DFT results

| Compound | Symmetry | System | Functional | Remark | Calculated min. direct gap [eV] | experiment |
|---|---|---|---|---|---|---|
| NaLiNb2O6 | R3, #146 | biaxial ε_∥ = +1.2%, (0001) plane | HSE06@PBE | - | 5.034 | - |
| PbPS3 | - | sheet | HSE06@PBE | - | 3.156 | - |
| AlB7As8 | Imm2, #44 | - | DFT-LDA | - | 0.689 | - |
| Mg3Zn3S5Te | P3m1 | - | r2SCAN meta-GGA | - | 0.992 | - |
| CdZn3Se3Te | Pmm2, #25 | - | PBE0@PBE | - | 2.322 | - |
| Cd2PI | R3m | +1.5% biaxial strain in the (0001) plane, other dimensions held | mBJ | - | 0.973 | - |
| Co3O4 | Fd-3m, #227 | - | DFT-LDA | doubtful: the gap is so narrow that the bands may be crossed or inverted | 0.036 | - |
| α-cristobalite SiO2 | P41212 | - | HSE06 hybrid DFT | - | 7.452 | SiO2 (P42/mnm): optical gap = 8.75 eV (single crystal, 290 K, optical absorption threshold) |
| GeBi2S2Te2 | R3m, #160 | - | DFT-LDA | doubtful: the gap is so narrow that the bands may be crossed or inverted | 0.177 | - |
| GeSe2 | I-42d, #122 | [001] axis strained uniaxially by +3% | r²SCAN+D3(BJ) | - | 1.994 | unstrained GeSe2 (P21/c): band gap = 2.5 eV (crystalline) |
| InGaSSe | R3m | +1.5% uniaxial strain along [11-20] | HSE06@PBE | - | 1.408 | - |
| SnGeSi4N8 | R3m, #160 | - | GGA-PBE | - | 2.181 | - |
| Sn2GeSiO8 | C2 | -0.75% biaxial strain in the (100) plane | HSE06@PBE | - | 4.453 | - |
| wurtzite CdSe | P63mc | - | HSE06@PBE | - | 1.327 | band gap = 1.74 eV (300 K) |
| Pb2ScTaS6 | C2/m, #12 | - | GGA-PBEsol | - | 0.654 | - |
| PbO | - | two-dimensional (2D) nanosheet, ε_biax = +3% in plane | PBE0 | - | 3.862 | - |